monoclinic Rb2MoO4 / r²SCAN / volume per atom: 20.2 Å³ per atom [lab value: volume 20.24 Å³/atom (diffraction)]
Al2BiP (#122) / r²SCAN / volume per atom: 25.6 Å³ per atom
LiAlO2 (#115) / r²SCAN / volume per atom: 9.8 Å³ per atom [lab value: LiAlO2 (P41212): volume 10.43 Å³/atom (345 K, diffraction)]
Ag3TaSe4 (#215) / HSE06 / volume per atom: 31.3 Å³ per atom
Cs2BiSb (#14) / r²SCAN+rVV10 / volume per atom: 47.6 Å³ per atom
MgAl2SiN4 (Pmn21) / r²SCAN / volume per atom: 10.5 Å³ per atom
CsPbSb (#166) / r²SCAN+rVV10 / volume per atom: 42.3 Å³ per atom
AgAuI2 (#9) / r²SCAN / volume per atom: 35.5 Å³ per atom
CsInTe2 (#15) / r²SCAN+rVV10 / volume per atom: 43.1 Å³ per atom
β-HfB2O5 / HSE06 / volume per atom: 8.5 Å³ per atom
Pb4Sn2TaSbO13 (#4) / r²SCAN / volume per atom: 14.3 Å³ per atom
MnV5O12 (#6) / r²SCAN+U / volume per atom: 9.8 Å³ per atom
BeGe4O9 (#173) / HSE06 / volume per atom: 8.7 Å³ per atom
Ca7(CN2)3F8 (#11) / r²SCANh / volume per atom: 14.0 Å³ per atom
Ba2GaPSe2 (#62) / r²SCAN / volume per atom: 29.3 Å³ per atom
ZnBe3Te4 (P-43m) / r²SCAN+rVV10 / volume per atom: 23.8 Å³ per atom
NaDyF4 (#1) / r²SCAN / volume per atom: 11.9 Å³ per atom
YRu3B2 (#191) / r²SCAN / volume per atom: 13.1 Å³ per atom [lab value: volume 13.13 Å³/atom (diffraction)]
Ba10Ru6O31 (#157) / r²SCAN / volume per atom: 17.1 Å³ per atom
Y3Ge6N11 (#100) / r²SCANh / volume per atom: 13.4 Å³ per atom
La9Cu4Pd5O18 (P4/mmm) / r²SCAN / volume per atom: 14.0 Å³ per atom
Rb2BaGeTe4 (#19) / r²SCAN+rVV10 / volume per atom: 39.2 Å³ per atom
CuIn3P2Te2 (#115) / r²SCAN+rVV10 / volume per atom: 27.6 Å³ per atom
Cs2Sc(HPO3)2Cl (#147) / r²SCAN / volume per atom: 18.5 Å³ per atom
K4NaBa (#99) / revTPSS / volume per atom: 66.2 Å³ per atom
Pb2LaAl3O8 (Pn-3m) / r²SCAN / volume per atom: 15.8 Å³ per atom
Ba8Bi3C6H6Te3I4F15 (P3) / rev-vdW-DF2 / volume per atom: 20.8 Å³ per atom
Ca2YC6 (#139) / PBEsol / volume per atom: 14.4 Å³ per atom
rock-salt YS (Fm-3m) / r²SCAN / volume per atom: 21.1 Å³ per atom [lab value: volume 20.65 Å³/atom (diffraction)]
TlAg4S3 (P4/mmm) / r²SCAN / volume per atom: 21.8 Å³ per atom
Ta5MnFe6Sb6 (#115) / r²SCAN / volume per atom: 17.3 Å³ per atom
Cs6Pt7Ge7 (#174) / vdW-DF3-opt2 / volume per atom: 30.6 Å³ per atom